Simulation summary

Q: What does DFT (r2SCAN) give for Sc2PBi in P63/mmc?
A: The calculated band gap is 0.00 eV.

Q: What does PBEsol+DMFT give for TaNb4Se4 in I4/m?
A: The calculated band gap is 0.00 eV.

Task: estimate the WC result for the (110) surface of GaGe2Bi in I-42d (8.5-Å-thick slab).
Answer: calculated band gap 0.00 eV

Q: What does hybrid DFT (HSE06) give for the (001) surface of CoPt in P4/nmm (7.2-Å-thick slab)?
A: The calculated band gap is 0.00 eV.
As measured, bulk CoPt (P4/mmm) has a band gap of 0 eV (metallic, no gap).

Task: estimate the hybrid DFT (HSE06) result for the (010) surface of HfW3C4 in C2/m (7.8 Å film).
Answer: calculated band gap 0.00 eV

Task: estimate the r2SCAN+SOC result for the (11-20) surface of SrCa2Zn2Si2 in R-3m (8.3 Å film).
Answer: calculated band gap 0.00 eV

Q: What does hybrid DFT (HSE06) give for GaAlIn4P3Sb3 in Pmm2?
A: The calculated band gap is 0.48 eV.

Task: estimate the hybrid DFT (HSE06) result for the (100) surface of CaYAgS3 in P21/m (7.3-Å-thick slab).
Answer: calculated band gap 1.64 eV

Task: estimate the hybrid DFT (HSE06) result for Ba3OsRu2Rh3P6 in F222.
Answer: calculated band gap 0.00 eV

Q: What does DFT-PBEsol give for the (110) surface of Ta3Si in I-4 (14.4-Å-thick slab)?
A: The calculated band gap is 0.00 eV.
As measured, bulk Ta3Si (A15, Pm-3n) has a band gap of 0 eV (a metal, no gap).

Q: What does hybrid DFT (HSE06) give for a (001) film of Au3In (about 10 Å thick)?
A: The calculated band gap is 0.00 eV.

Q: What does vdW-DF3-opt1 give for NbMo4PtAl2 in Pm?
A: The calculated band gap is 0.00 eV.

Q: What does mBEEF give for a (10-10) film of MgYAl (approximately 9 Å thick, with Lu on the outermost Y sites)?
A: The calculated band gap is 0.00 eV.

Q: What does hybrid DFT (HSE06) give for Ti4WRu3 in P4/mmm?
A: The calculated band gap is 0.00 eV.

Task: estimate the hybrid DFT (HSE06) result for ordered Ag2Cd0.5Hg0.5Br4 in Amm2.
Answer: calculated band gap 2.73 eV

Task: estimate the r2SCAN+SOC result for the (110) surface of platinum (Pt) in I4/mmm (11.9-Å-thick slab).
Answer: calculated band gap 0.00 eV
In experiments on bulk Pt (Fm-3m), the band gap is 0 eV (a metal, no gap).

Q: What does HSE12s give for a (110) film of NiFe (~10 Å thick ({110} of the parent cubic lattice))?
A: The calculated band gap is 0.00 eV.

Q: What does PBEsol+DMFT give for elpasolite Rb2NaNiF6?
A: The calculated band gap is 4.55 eV.

Task: estimate the TASK result for NaSbSe2 in C2/m.
Answer: calculated band gap 1.48 eV
In experiments on NaSbSe2 (Fm-3m), the band gap is 1.3 eV (298 K, approximate).

Task: estimate the HISS result for the (111) surface of Cs2PoAt6 in Fm-3m (6.9-Å-thick slab).
Answer: calculated band gap 2.39 eV

Task: estimate the HSE06+D3(BJ) result for a sheet of ordered Hf0.75Ti0.25Te2 in R-3m (1L nanosheet).
Answer: calculated band gap 0.00 eV

Task: estimate the DFT (r2SCAN) result for TiMo8 in I4/mmm.
Answer: calculated band gap 0.00 eV

Q: What does PBEsol+DMFT give for ordered FeNi5As0.5P0.5 in I4/mmm?
A: The calculated band gap is 0.00 eV.

Q: What does hybrid DFT (HSE06) give for Fe2Co3Ge in P-3m1?
A: The calculated band gap is 0.00 eV.